Calculated properties

With PBE, we obtain for a (010)-oriented surface of ordered Ga₀.₂₅Al₀.₇₅N (Cm, No. 8) (4.7 Å thick film) a calculated smallest direct gap of 1.753 eV. When Ga0.25Al0.75N (alloy, wurtzite, P63mc) is measured, the band gap is 5.25 eV (film, 300 K, deep-UV photoluminescence).

With HSE06@PBE, we obtain for wurtzite MgO (P63mc) a calculated smallest direct gap of 5.069 eV. Measurements on MgO (magnesia, Fm-3m) find a band gap of 7.8 eV.

With PBE+D3(BJ), we obtain for a (10-10)-oriented surface of wurtzite InN (P6₃mc, No. 186) (12.3 Å thick film) a calculated smallest direct gap of 0.212 eV. Experiment gives bulk InN (P63mc) a band gap of 0.7 eV (approximate).

Calculations on Sb₂S₃ (C2/m, No. 12) with HSE06@PBE yield a calculated smallest direct gap of 1.578 eV. Experiment gives Sb2S3 (Pnma) a smallest direct gap of 1.72 eV (single crystal, optical absorption).

Calculations on the (11-20) surface of Ca2SbCl (P3m1) (4.6 Å film) with HSE06@PBE yield a calculated smallest direct gap of 2.204 eV.

With HSE06@PBE, we obtain for a sheet of Cd3HgCl5Br3 (Cm) (1 layer) a calculated smallest direct gap of 3.877 eV.

With PBE, we obtain for the (11-20) surface of MgZnTe2 (P3m1) (8.9 Å film) a calculated smallest direct gap of 2.205 eV.

Calculations on a (010)-oriented surface of ordered GaAs₀.₅P₀.₅ (Cm, No. 8) (5.9 Å thick film) with LDA yield a calculated smallest direct gap of 1.264 eV. In experiments on GaAs0.5P0.5 (alloy, F-43m), the smallest direct gap is 2.04 eV (polycrystal, 1e+17 carriers per cm³, 300 K, electroreflectance).

With PBE0@PBE, we obtain for a (11-20)-oriented surface of ZnSiN₂ (R3m, No. 160) (9.3 Å thick film) a calculated smallest direct gap of 3.187 eV.

Calculations on a (100)-oriented surface of Li₂LuCl₅ (lithium lutetium chloride) (I4/m, No. 87) (4.0 Å thick film) with RPBE yield a calculated smallest direct gap of 2.011 eV.

Calculations on a nanosheet of BiSbSe₂Te (R3m, No. 160) (3-layer stack) with PBE+D3(BJ) yield a calculated smallest direct gap of 0.489 eV. As measured, bulk BiSbSe2Te (tetradymite solid solution, R-3m) has a band gap of 0.3 eV (77 K, scanning tunneling spectroscopy).

With PBEsol, we obtain for the (11-20) surface of InGa2Al2As5 (R3m) (6.2 Å film) a calculated smallest direct gap of 0.523 eV.

With HSE06, we obtain for a sheet of InGaSe2 (P-3m1) (3 layers) a calculated smallest direct gap of 1.683 eV.

Calculations on a nanosheet of Janus SnSSe (P3m1, No. 156) (5-layer stack) with r2SCAN+D3(BJ) yield a calculated smallest direct gap of 0.930 eV.

Calculations on Bi₄Sb₂STe₈ (C2/m, No. 12) with HSE06 yield a calculated smallest direct gap of 0.620 eV.

Calculations on ordered In₀.₄Al₀.₆P (Imm2, No. 44) with HSE06@PBE yield a calculated smallest direct gap of 2.356 eV.

With PBE, we obtain for ordered Hf₀.₅Zr₀.₅O₂ (I-4m2, No. 119) a calculated smallest direct gap of 4.252 eV.

Calculations on a nanosheet of TeSeO₆ (C2, No. 5) (2-layer stack) with HSE06@PBE yield a calculated smallest direct gap of 4.479 eV.

Calculations on a nanosheet of 2H-WSSe (3-layer stack) with vdW-DF-cx yield a calculated smallest direct gap of 0.697 eV. In experiments on WSSe (alloy, P63/mmc), the optical gap is 1.77 eV (1 layer, micro-photoluminescence peak).

Calculations on Cu₂InAlO₄ (copper indium aluminum oxide) (P-3m1, No. 164) with HSEsol yield a calculated smallest direct gap of 3.280 eV.

Calculations on a nanosheet of ordered W₀.₅Mo₀.₅Te₂ (C2/m, No. 12) (2-layer stack) with rev-vdW-DF2 yield a calculated smallest direct gap of 1.022 eV.

With PBE, we obtain for a (010)-oriented surface of Pb₂SnSe₂Te (Imm2, No. 44) (6.2 Å thick film) a calculated smallest direct gap of 0.923 eV.

Calculations on a nanosheet of ε-GaSe (4-layer stack) with PBE+D3(BJ) yield a calculated smallest direct gap of 1.121 eV. Measurements on bulk GaSe (2H epsilon layered hexagonal, P-6m2) find a smallest direct gap of 2.02 eV (300 K, optical absorption).

With PBE, we obtain for a (11-20)-oriented surface of ordered Sn₀.₇₅Si₀.₂₅ (R3m, No. 160) (9.0 Å thick hydrogen-passivated film) a calculated smallest direct gap of 0.861 eV.